DFT results

Q: What does HSE06 give for Ca2AuAs (Fm-3m)?
A: The calculated Eg^dir is 0.403 eV.

Task: estimate the HISS result for SrTiO3 (P21/m) (+1.5% uniaxial strain along [001]).
Answer: calculated Eg^dir 6.748 eV
As measured, unstrained SrTiO3 (perovskite, Pm-3m) has a smallest direct gap of 3.75 eV (ellipsometry).

Task: estimate the HSE06 result for Ag1 F1 O4 S1 Zn1 (C2/c, #15).
Answer: calculated Eg^dir 4.530 eV

Q: What does HSE06 give for Hg2Cd3S4Se (R3m) (+1% biaxial strain in the (0001) plane)?
A: The calculated Eg^dir is 0.767 eV, the E(ε) − E(0) is 1.576 meV atom⁻¹ and the mean in-plane stress σ∥ (positive = tensile) is 0.953 GPa.

Q: What does r²SCAN give for ZnHgTe2 (P3m1) (+1.5% biaxial strain in the (11-20) plane) (remark: doubtful: the gap is so narrow that the bands may be crossed or inverted)?
A: The calculated Eg^dir is 0.135 eV.

Task: estimate the DD-RSH-CAM result for Br4 Cs3 Fr1 (Cmmm, #65) (-2.25% biaxial strain in the (010) plane, other dimensions held).
Answer: calculated Eg^dir 7.460 eV

Task: estimate the PBEsol result for Cs2 F4 O2 Os1 (C2/m, #12) (+2.4% uniaxial strain along [001], other dimensions held).
Answer: calculated Eg^dir 1.181 eV

Task: estimate the GW (G₀W₀@HSE06) result for Al1 As1 Ga1 N1 (Cc, #9) (on the lattice of GaAlNP).
Answer: calculated Eg^dir 2.317 eV

Task: estimate the HSE06 result for Ba3 O9 Sr1 Ta2 (P-3m1, #164) (+1% biaxial strain in the (0001) plane).
Answer: calculated Eg^dir 4.925 eV

Task: estimate the HSE06 result for Al1 B1 N1 P1 (P3m1, #156) (-3% uniaxial strain along [1-100]).
Answer: calculated Eg^dir 2.101 eV

Task: estimate the GW (G₀W₀@r2SCAN) result for Al2 Ga1 N5 Sc2 (R3m, #160).
Answer: calculated Eg^dir 2.870 eV

Task: estimate the HSE06+D3(BJ) result for Mo1 S1 Te1 (Cm, #8) (-1.5% uniaxial strain along [010]).
Answer: calculated Eg^dir 1.649 eV, E(ε) − E(0) 2.785 meV atom⁻¹ and uniaxial stress (tension positive) -3.038 GPa

Q: What does HSEsol give for Cs3 Li2 P2 Rb1 (Pm, #6) (+1.5% uniaxial strain along [100])?
A: The calculated Eg^dir is 1.511 eV.

Q: What does HSE06 give for HfZrO4 (I-4m2) (-0.75% biaxial strain in the (001) plane)?
A: The calculated Eg^dir is 6.035 eV.

Q: What does PBEsol give for Ge1 Si1 (P4_322, #95) (+1.2% uniaxial strain along [001])?
A: The calculated Eg^dir is 0.403 eV.

Q: What does DD-r2SCANH give for skippenite (Bi2Se2Te) (-1.5% biaxial strain in the (0001) plane)?
A: The calculated Eg^dir is 1.301 eV.
Experiment gives unstrained Bi2Se2Te (alloy, R-3m) a band gap of 0.25 eV (ARPES at 10-80 K).